Calculated properties

HSE06@PBE predicts that a sheet of WMoS4 has an electron affinity χ of 3.7 eV. PBE0@PBE predicts that ordered Sr$_{0.5}$Ba$_{0.5}$ZrO$_{3}$ in P4/mmm has a calculated direct gap E$_{g}$,dir of 6.124 eV. PBEsol predicts that LaYGa2O6 in P4/mmm has a VRH shear modulus G of 107.2 GPa, an E$_{Hill}$ of 272.4 GPa, a single-crystal elastic constant C11 of 345.9 GPa, a single-crystal elastic constant C12 of 127.1 GPa and a single-crystal elastic constant C13 of 120.3 GPa. PBEsol gives PbSiO4 in Cmmm (on the lattice of HfSiO4) (remark: doubtful) a total (electronic + ionic) dielectric constant of 18. MACE-MPA-0 (machine-learned potential) predicts that Sc2CrN2O2 in P-6m2 (remark: without LO-TO splitting) has a highest optical phonon frequency at Γ of 569 cm-1. rev-vdW-DF2 predicts that α-MoO$_{3}$ has a cell volume per atom of 13 Å3/atom. When it is measured, the volume is 12.69 Å³/atom (diffraction). PBE gives Fe$_{6}$Ga$_{6}$Sc in Immm a cell parameter a of 4.988 Å, a length of lattice vector b of 8.428 Å and a lattice constant c of 8.594 Å. In experiments on it, a = 5.009, b = 8.431, c = 8.613 Å (diffraction, on the paper's own axes). PBE+U gives a sheet of Cl$_{2}$NiO$_{2}$Sn (uniaxial strain of +0.75% parallel to the shortest primitive vector) a maximum local spin moment of 1.733 μ_B. PET-OMAD-S (machine-learned potential) gives AlCuTa in Amm2 a cell volume per atom of 14 Å3/atom. PBE gives TiTa2NbRu4 in Cmmm (at 8 GPa) a density of electronic states g(E) within roughly 0.2 eV on either side of the Fermi level of 0.884 states/eV per atom. rigid-ion Morse (force field) gives Ba$_{3}$O$_{9}$Sn$_{2}$Zr in P4/mmm a VRH shear modulus G of 97.14 GPa, an E$_{Hill}$ of 243.1 GPa, a Poisson's ratio from the Hill-averaged bulk and shear moduli of 0.251, a longitudinal sound speed in the polycrystalline material of 6.535 km s⁻¹, a polycrystalline shear wave velocity of 3.767 km s⁻¹ and an elastic Debye temperature θ$_{D}$ of 513.0 K. optB88-vdW gives Cd$_{2}$MgO$_{6}$Sn$_{3}$ in P4mm (at 3 GPa) an effective mass of electrons of 1.36 m_0. r²SCAN gives Ca2Sb in I4/mmm (on the lattice of La2Sb) (remark: doubtful: so small a gap may close between the k-points) a calculated E$_{g}$ of 0.0 eV. PBEsol predicts that Pb$_{2}$ScTa in Amm2 has a cell volume per atom of 22 Å3/atom. vdW-DF-cx gives BaIn in Pm$\bar{3}$m a cell volume per atom of 37 Å3/atom. PBEsol gives CoNiPd$_{2}$ in P$\bar{6}$m2 (remark: doubtful) a magnetic moment of 0.8 Bohr magnetons per atom.